rVV10 predicts that ordered WSe₁.₅Te₀.₅ (#44) (Imm2 chemical order, 36% hetero-pairs) has a lattice constant a of 3.410 Å, a lattice constant b of 27.21 Å, a lattice constant c of 5.892 Å, a density of 8.894 g/cm³ and a mean distance to the nearest neighbour of 2.606 Å.
PW91 predicts that rock-salt LiBr (#225) has a volume of 21.2 Å³ per atom. Experimentally, it has a volume of 20.81 Å³/atom (diffraction).
GGA-PBEsol gives BaSnO₂Te (#123) a volume of 21.8 Å³ per atom.
GGA-PBEsol predicts that Ga₈PAs₆Sb (#25) has a theoretical band gap of 0.31 eV.